Calculated properties

| Crystal | Space group | System | Functional | Remark | Volume [Å³ per atom] | experiment |
|---|---|---|---|---|---|---|
| trigonal gallium aluminum antimonide Ga2AlSb3 | P3m1 | (10-10) biaxial strain, ε = +1% | DFT-PBEsol | - | 29.1 | - |
| trigonal Ta-Nb-Co compound Ta2NbCo9 | P-3m1 | P = 7.5 GPa | DFT-PBEsol | - | 11.2 | - |
| monoclinic Cs2O6IBr | Cm | - | revPBE+D3(BJ) | - | 20.5 | - |
| tetragonal barium zirconium titanium oxide Ba2ZrTiO6 | P4/mmm | - | DFT-PBEsol | - | 13.7 | - |
| hexagonal hafnium nitride HfN | P63/mmc | - | vdW-DF-C09 | - | 11.5 | HfN (Fm-3m): volume = 11.53 Å³/atom (diffraction) |
| tetragonal magnesium chromium oxide Mg3CrO5 | P4/nmm | - | PBE+U | - | 11.5 | - |
| rhombohedral zinc tin oxide ZnSnO3 | R32 | (0001) biaxial strain, ε = -1.2% | rigid-ion Morse (force field) | - | 11.0 | - |
| tetragonal titanium hafnium vanadium nitride Ti2Hf2VN5 | I4mm | - | RPBE | doubtful | 10.7 | - |
| trigonal Ge7C | P3m1 | - | GFN1-xTB (tight binding) | - | 21.5 | - |
| LiInTe2 | P3m1 | +0.75% biaxial strain in the (0001) plane | LAK | - | 35.2 | - |
| trigonal Pt3Sn2S2Se8 | P-3m1 | - | PBE+D3(BJ) | - | 21.5 | - |
| tetragonal Mo-Ru compound MoRu | P4/mmm | - | DFT-PBE | - | 14.8 | - |
| tetragonal perovskite HfSrO3 | - | P = 2.5 GPa | DFT-r2SCAN | - | 13.4 | - |
| WRuSi | P-62m | - | DFT-PBEsol | - | 13.8 | - |
| rhombohedral Zn3Cd2S3Se2 | R3m | (0001) biaxial strain, ε = +0.8% | Stillinger-Weber (force field) | - | 23.3 | - |
| trigonal strontium zinc antimonide SrZn2Sb2 | P-3m1 | - | SevenNet-0 (machine-learned potential) | - | 28.0 | volume = 27.06 Å³/atom (diffraction) |